{"compound": "Co4ThNd", "space_group": "R3m, rhombohedral", "method": "r2SCAN meta-GGA", "remark": "4f levels left out", "calculated band-gap energy [eV]": 0.00}
{"compound": "Zn2CdS3", "space_group": "Fdd2, orthorhombic", "method": "r²SCANh", "calculated band-gap energy [eV]": 2.82}
{"compound": "Sn2Al2O7", "space_group": "C2/c, monoclinic", "method": "G0W0 with spin-orbit coupling", "calculated band-gap energy [eV]": 4.98}
{"compound": "Al6Ca4O12S", "space_group": "I-43m, cubic", "method": "HSE06 hybrid DFT", "calculated band-gap energy [eV]": 4.95}
{"compound": "FeSb3O7", "space_group": "P21", "method": "HSE06 hybrid DFT", "calculated band-gap energy [eV]": 2.57}
{"compound": "ilmenite-type CuVO3", "space_group": "R-3", "method": "HSE06 hybrid DFT", "calculated band-gap energy [eV]": 1.43}
{"compound": "WMo2O6", "space_group": "P42/mnm", "method": "HSE06 hybrid DFT", "calculated band-gap energy [eV]": 1.14}
{"compound": "BeCaNaSi2O6F", "space_group": "P2_12_12_1, orthorhombic", "method": "HSE06 hybrid DFT", "calculated band-gap energy [eV]": 7.30}
{"compound": "Ti2MgO4", "space_group": "Cmcm, orthorhombic", "method": "r²SCAN+rVV10", "calculated band-gap energy [eV]": 0.00}
{"compound": "W2SrO6", "space_group": "C2/m, monoclinic", "system": "start: r²SCAN", "method": "GW (G0W0 from r²SCAN)", "calculated band-gap energy [eV]": 3.06}
{"compound": "BiAgP2Se6", "space_group": "R-3, rhombohedral", "method": "HSE06 hybrid DFT", "calculated band-gap energy [eV]": 2.05, "expt.": "band gap 1.4 eV (powder, 295 K, diffuse reflectance)"}
{"compound": "SnGe4O9", "space_group": "C2, monoclinic", "method": "HSE06 hybrid DFT", "calculated band-gap energy [eV]": 4.67}
{"compound": "Hf8C5", "space_group": "R-3m", "method": "r2SCAN meta-GGA", "calculated band-gap energy [eV]": 0.00}
{"compound": "Bi2GeTe4", "space_group": "R-3m, rhombohedral", "method": "HSE06+D3", "calculated band-gap energy [eV]": 0.77, "expt.": "band gap 0.18 eV"}
{"compound": "InCd2CuS4", "space_group": "I-42m, tetragonal", "method": "HSE06 hybrid DFT", "calculated band-gap energy [eV]": 1.51}
{"compound": "ZnBa2TeO6", "space_group": "R-3m, rhombohedral", "method": "HSE06 hybrid DFT", "calculated band-gap energy [eV]": 3.84, "expt.": "band gap 3.52 eV (12-layer polytype, powder, UV-visible absorption)"}
{"compound": "Ba2Zr7O16", "space_group": "R-3", "method": "an optimally tuned hybrid with spin-orbit coupling", "calculated band-gap energy [eV]": 6.05}
{"compound": "HfSe2S", "space_group": "P2_1/m, monoclinic", "method": "HSE06 hybrid DFT", "calculated band-gap energy [eV]": 1.07}
{"compound": "Ge2WO5", "space_group": "P2_1/c, monoclinic", "method": "HSE06 hybrid DFT", "calculated band-gap energy [eV]": 3.20}
{"compound": "orthorhombic CaZrO3", "space_group": "Pnma", "method": "r²SCAN+rVV10", "calculated band-gap energy [eV]": 4.59}
{"compound": "C6O3N6", "space_group": "P21", "method": "HSE06 hybrid DFT", "calculated band-gap energy [eV]": 3.75}
{"compound": "CsCl-type RhMg", "method": "r2SCAN meta-GGA", "calculated band-gap energy [eV]": 0.00}
{"compound": "β-Y2Si2O7", "space_group": "C2/m, monoclinic", "method": "DD-r²SCANH with spin-orbit coupling", "calculated band-gap energy [eV]": 8.32}
{"compound": "Ta2Bi2SrO9", "space_group": "I4/mmm, tetragonal", "method": "r²SCANh", "calculated band-gap energy [eV]": 3.47, "expt.": "Ta2Bi2SrO9 (Cmc21): band gap 3.94 eV (photoconductivity)"}
{"compound": "Ca2Na5", "space_group": "R-3m, rhombohedral", "method": "r2SCAN meta-GGA", "calculated band-gap energy [eV]": 0.00}
{"compound": "GeO", "space_group": "P2_12_12_1, orthorhombic", "method": "HSE06 hybrid DFT", "calculated band-gap energy [eV]": 1.47}
{"compound": "Al8SiO14", "space_group": "Cm", "method": "HSE06 hybrid DFT", "calculated band-gap energy [eV]": 5.21}
{"compound": "BaSr3Zr4O12", "space_group": "P4/mmm", "method": "DD-r²SCANH with spin-orbit coupling", "calculated band-gap energy [eV]": 5.78}
{"compound": "CdLu3C2", "space_group": "P6_3/mmc, hexagonal", "method": "r2SCAN meta-GGA", "calculated band-gap energy [eV]": 0.00}
{"compound": "Cd5Te4S", "space_group": "R3m", "method": "r2SCAN meta-GGA", "calculated band-gap energy [eV]": 0.72}
{"compound": "Ag2TeSe2", "space_group": "Cmc2_1, orthorhombic", "method": "HSE06 hybrid DFT", "calculated band-gap energy [eV]": 0.46}
{"compound": "BeAg2SiTe4", "space_group": "I-4, tetragonal", "method": "HSE06+D3", "calculated band-gap energy [eV]": 1.81}